Computed values

layered lithium cobaltate (space group R-3m, no. 166)
functional: DFT (LDA)
theoretical smallest direct gap: 1.005 eV

orthorhombic Mo3S8W (space group Imm2, no. 44)
functional: rev-vdW-DF2
remark: doubtful
reciprocal of the direction-averaged inverse hole effective mass: 0.759 m_e

aluminium nitride, -1% uniaxial strain along [11-20]
functional: GW (G₀W₀@PBE)
theoretical smallest direct gap: 5.578 eV
measured: unstrained AlN (wurtzite, P63mc): band gap 6.0 eV (300 K)

cubic FH3Na4 (space group Pm-3m, no. 221)
functional: DFT-PBEsol
average electron effective mass: 0.46 m_e

Si3GeC2 (space group Cc), +2.4% biaxial strain in the (001) plane
functional: DFT-r2SCAN
maximum first-shell Si–neighbour separation r_max: 2.075 Å
strain along the (001) plane normal: -0.521 %

rhombohedral NiO6Ti2Zn (space group R3, no. 146)
functional: PW91
remark: doubtful: it includes the strain energy of another functional's geometry
heat of formation: -2.33 eV atom⁻¹

tin(IV) sulfide, 2D sheet
functional: DFT-PBEsol
theoretical smallest direct gap: 1.803 eV

tetragonal Ba2HfO6Zr (space group P4/mmm, no. 123)
functional: SevenNet-l3i5+D3(BJ) (machine-learned potential)
heat of formation: -3.40 eV atom⁻¹

cubic Ca2LiMg (space group Fm-3m, no. 225), -1.5% biaxial strain in the (001) plane
functional: DFT-PBE
mean density of states in a window of roughly ±0.2 eV centred on EF: 1.081 states/eV per atom
average band velocity magnitude at EF: 4.284 10⁵ m/s
ΔE vs. the undeformed cell: 0.810 meV/atom
half-trace of the in-plane stress tensor (compression negative): -0.240 GPa

rhombohedral O3Rb2Sn2 (space group R-3m, no. 166)
functional: SevenNet-0 (machine-learned potential)
heat of formation: -1.46 eV atom⁻¹

orthorhombic GeSi (space group Amm2, no. 38), on the lattice of SiSn
functional: DFT-r2SCAN
theoretical electronic band gap: 0.00 eV
measured: Si0.5Ge0.5 (alloy, amorphous): optical gap 1.43 eV (film, hydrogenated a-Si,Ge:H, about 50 at.% Ge, magnetron sputtered, Tauc plot)

trigonal Au4In2Pd3Sb3 (space group P3m1, no. 156)
functional: DFT-PBE
ρ_calc: 9.936 g/cm^3
mean nearest-neighbour (NN) spacing: 2.743 Å
cell length a: 4.252 Å
lattice constant c: 18.17 Å
average distance from the In site to the atoms in its nearest-neighbour shell: 2.957 Å

monoclinic titanium orthosilicate (space group P2, no. 3), +3% biaxial strain in the (100) plane
functional: DFT-PBEsol
cell length a: 5.794 Å
lattice parameter b: 5.492 Å
lattice constant c: 9.517 Å
ρ_calc: 2.302 g/cm^3
mean nearest-neighbour (NN) spacing: 1.678 Å
minimum first-shell coordination distance d_min of O: 1.625 Å

Mn6FePtN2 (space group P4/mmm)
functional: PET-OMat-S (machine-learned potential)
bulk modulus B: 98 GPa

TiSi3C4 (space group Pmm2)
functional: GFN1-xTB (tight binding)
volume: 12.1 Å^3/atom

Al3Ti2 (space group R-3m)
functional: DFT-PBE
volume: 16.9 Å^3/atom

monoclinic Al7Ni (space group C2/m, no. 12)
functional: DFT-r2SCAN
volume: 14.9 Å^3/atom

orthorhombic Hf2O8SiSn (space group Imm2, no. 44)
functional: DFT-PBEsol
volume: 11.2 Å^3/atom

FeNi3B4 (space group Cm), +0.75% shear strain between [010] and [001]
functional: DFT-PBEsol
magnetic moment per atom: 0.05 μB/atom

cubic Al4MgTe8Zn (space group F-43m, no. 216)
functional: DFT-PBEsol
reciprocal of the direction-averaged inverse hole effective mass: 0.409 m_e
VRH shear modulus G: 21.46 GPa
VRH-averaged elastic modulus E: 56.63 GPa
C11: 67.64 GPa
C12: 44.46 GPa

orthorhombic Al3CuNiRu3 (space group Amm2, no. 38), +1% biaxial strain in the (001) plane
functional: RPBE
mean density of states in a window of roughly ±0.2 eV centred on EF: 0.952 states/eV per atom

cubic lithia (space group Pn-3m, no. 224)
functional: DFT (LDA)
volume: 11.3 Å^3/atom
measured: Li2O (Fm-3m): volume 8.23 Å³/atom (diffraction)

trigonal SSiSr3 (space group P3m1, no. 156), at 2 GPa
functional: DFT-r2SCAN
theoretical smallest direct gap: 0.826 eV

tetragonal BaO2Sn (space group P4mm, no. 99)
functional: HSEsol
theoretical electronic band gap: 1.42 eV